DFT results

Q: What does MACE-MPA-0+D3(BJ) (machine-learned potential) give for AlLuLa₂O₆ [P2₁/c, monoclinic]?
A: The isotropic shear modulus μ (Hill approximation) is 84.81 GPa, the Hill Young's modulus EH is 219.2 GPa, the isotropic Poisson ratio (VRH) is 0.292, the longitudinal wave velocity of the polycrystalline aggregate is 6.168 km s⁻¹, the transverse sound velocity vt of the polycrystalline aggregate is 3.341 km s⁻¹ and the Debye temperature from elastic constants is 477.2 K.

Task: estimate the PBEsol result for Zn₅Be₃S₅Se₃ [P3m1, trigonal].
Answer: average volume per atom 18.5 Å^3/atom

Task: estimate the SOGGA result for Zr2AgAuZn2 [P-6m2].
Answer: formation energy per atom -0.36 eV atom⁻¹

Task: estimate the PBEsol result for Zn6Ta3VO16 [Cm].
Answer: static k value 12.3

Q: What does r²SCAN give for Zr₃Mg₅ [I4/mmm, tetragonal]?
A: The crystal density is 3.704 g/cm3, the ⟨dNN⟩ is 3.080 Å, the cell parameter a is 4.348 Å, the c-axis length is 18.75 Å and the first-shell ⟨d⟩ at the Zr site is 3.300 Å.

Task: estimate the r²SCAN result for Ni₂Cu₄Ti₂B [I4/mmm, tetragonal].
Answer: formation energy per atom -0.01 eV atom⁻¹

Task: estimate the PBEsol result for CsKLiP [R3m].
Answer: wavenumber of the lowest-lying optical phonon at the Brillouin zone centre (negative if imaginary) 68.38 cm-1

Q: What does BLYP give for AlGa₂ZnCa [I4̄m2, tetragonal] ((001) in-plane biaxial strain of +1.5%)?
A: The N(E) within ~0.2 eV of EF is 0.263 states/eV per atom, the strain energy per atom is 2.688 meV per atom and the mean in-plane stress σ∥ (positive = tensile) is 1.407 GPa.

Q: What does AM05 give for strontium hafnate (SrHfO₃) [R3̄, rhombohedral] ((0001) in-plane biaxial strain of +1%)?
A: The calculated min. direct gap is 4.614 eV.
In the lab, SrHfO3 (Pnma) shows a band gap of 6.1 eV (film, spectroscopic ellipsometry).

Q: What does HSE06 give for AlGa₂N₃ [P3m1, trigonal] (pressurized to 20 GPa)?
A: The calculated min. direct gap is 4.276 eV.
In experiments on AlGa2N3 (alloy, P63mc), the band gap is 4.09 eV (film, photoluminescence peak).

Q: What does HISS give for Al₄CuIr [C2/m, monoclinic]?
A: The N(E) within ~0.2 eV of EF is 0.189 states/eV per atom.

Task: estimate the MACE-MPA-0+D3(BJ) (machine-learned potential) result for Ga₅InSb₆ [P3m1, trigonal].
Answer: isotropic shear modulus μ (Hill approximation) 23.33 GPa, Hill Young's modulus EH 60.87 GPa, elastic stiffness constant C11 90.06 GPa, elastic stiffness constant C12 35.09 GPa, elastic stiffness constant C13 29.13 GPa and elastic stiffness constant C33 100.5 GPa

Q: What does r²SCAN give for Y₂C₃N₆ [C2/m, monoclinic]?
A: The calculated Eg is 2.78 eV.

Task: estimate the AM05 result for iron carbodiimide (FeCN₂) [P6̄m2, hexagonal].
Answer: calculated Eg 0.00 eV

Task: estimate the optB88-vdW result for LuNbS4 [P2/c].
Answer: calculated Eg 0.69 eV

Q: What does r²SCAN+rVV10 give for ZnAu₂SiS₄ [Pmn2₁, orthorhombic] ((001) in-plane biaxial strain of -1.2%)?
A: The average volume per atom is 20.2 Å^3/atom.

Q: What does HSE06 give for Au₂AgK₃Cl₆ [C2/m, monoclinic] (remark: doubtful: it includes the strain energy of another functional's geometry)?
A: The KAuCl₂–KAgCl₂ mixing energy (C2/m endmembers as reference) is -1.589 meV per atom.

Q: What does PBEsol give for tetragonal hafnium oxide (remark: doubtful: two programs disagree under PBEsol)?
A: The static k value is 82.1.
When HfO2 (phase not stated) is measured, the static permittivity is 24.

Q: What does rVV10 give for PtHfSSe₃ [P3m1, trigonal] (pressurized to 1.5 GPa) (remark: without LO-TO splitting)?
A: The highest Γ-point phonon frequency is 287 cm-1.

Task: estimate the r²SCAN result for Cu₃AsS₄ [Pmn2₁, orthorhombic] ((100) in-plane biaxial strain of +0.5%) (remark: doubtful: the gap is so narrow that the bands may be crossed or inverted).
Answer: calculated min. direct gap 0.140 eV
Measurements on unstrained Cu3AsS4 (Pmn21) find a smallest direct gap of 1.44 eV (optical and photocurrent spectra).

Task: estimate the r²SCAN result for AgNa₃K₄O₄ [I4̄2m, tetragonal].
Answer: ⟨ε∞⟩ 3.325, n_avg (long-wavelength limit, mean over directions) 1.824 and signed birefringence (nε − nω) 0.012

Task: estimate the LDA result for In₂Zn₂Ag₂TeSe₅ [P1, triclinic] (remark: doubtful: it includes the strain energy of another functional's geometry).
Answer: AgZnInTe₃–AgZnInSe₃ mixing energy (Cm endmembers as reference) 5.137 meV per atom

Task: estimate the HSE06 result for PtZrHfS₆ [Cm, monoclinic] (constrained to the HfZrPtSe₆ lattice).
Answer: calculated min. direct gap 2.145 eV

Task: estimate the r²SCAN result for ZrAuCu4 [F-43m] (+0.8% biaxial strain in the (111) plane).
Answer: cell parameter a 6.942 Å, crystal density 10.77 g/cm3, ⟨dNN⟩ 2.577 Å, d_min(Cu–first shell) 2.436 Å, longest Cu–X distance (X = first-shell neighbor) 2.473 Å and strain perpendicular to the (111) plane -0.625 %

Q: What does MACE-MPA-0 (machine-learned potential) give for BeHg3TeS3 [R3m] (-1.6% uniaxial strain along [1-100])?
A: The average volume per atom is 25.5 Å^3/atom.

Task: estimate the rev-vdW-DF2 result for ZrLaN₂ [R3̄m, rhombohedral].
Answer: average volume per atom 14.7 Å^3/atom

Q: What does HSE06 give for BeCd₃S₃Te [R3m, rhombohedral]?
A: The calculated Eg is 2.05 eV.

Task: estimate the LAK result for SnCd₂GeAs₄ [I4̄2m, tetragonal].
Answer: N(E) within ~0.4 eV of EF 0.084 states/eV per atom

Q: What does DD-RSH-CAM give for Ge₃HfO₈ [Cmmm, orthorhombic]?
A: The calculated min. direct gap is 5.350 eV.

Task: estimate the PET-OMat-S (machine-learned potential) result for In₃PSb₂ [Pmm2, orthorhombic] (remark: without LO-TO splitting).
Answer: highest Γ-point phonon frequency 285 cm-1

Task: estimate the PET-OMat-S (machine-learned potential) result for Hg₃BeTe₂S₂ [Cmm2, orthorhombic].
Answer: highest phonon frequency at q = 0 for the cell used in the calculation 537.2 cm-1

Task: estimate the PBEsol result for AuLaSi [P6₃mc, hexagonal].
Answer: wavenumber of the lowest-lying optical phonon at the Brillouin zone centre (negative if imaginary) 56.53 cm-1, phonon resistivity ρph perpendicular to c at T = 300 K 51.95 μΩ·cm, c-axis ρe-ph at 300 K 196.8 μΩ·cm, electron-phonon coupling parameter 0.317 and electron mean free path (EMFP) at 300 K 7.120 nm